{"formula": "orthorhombic Al12CuIr3", "sg": "Pmm2, orthorhombic", "xc": "r2SCAN+rVV10", "density of electronic states g(E) within roughly 0.4 eV on either side of the Fermi level [states/eV per atom]": 0.223}
{"formula": "KInSn", "sg": "F-43m", "xc": "PET-OMAD-S (machine-learned potential)", "lowest zone-center optical phonon frequency (negative if imaginary) [cm^-1]": 111.5}
{"formula": "hexagonal GePd4Si", "sg": "P-6m2, hexagonal", "xc": "MACE-MPA-0 (machine-learned potential)", "lowest zone-center optical phonon frequency (negative if imaginary) [cm^-1]": -96.62}
{"formula": "zinc blende ZnS", "sg": "F-43m, cubic", "xc": "DFT (PBEsol)", "m_e* [m0]": 0.17, "expt.": "electron mass 0.2 m_e (infrared cyclotron resonance in pulsed fields)"}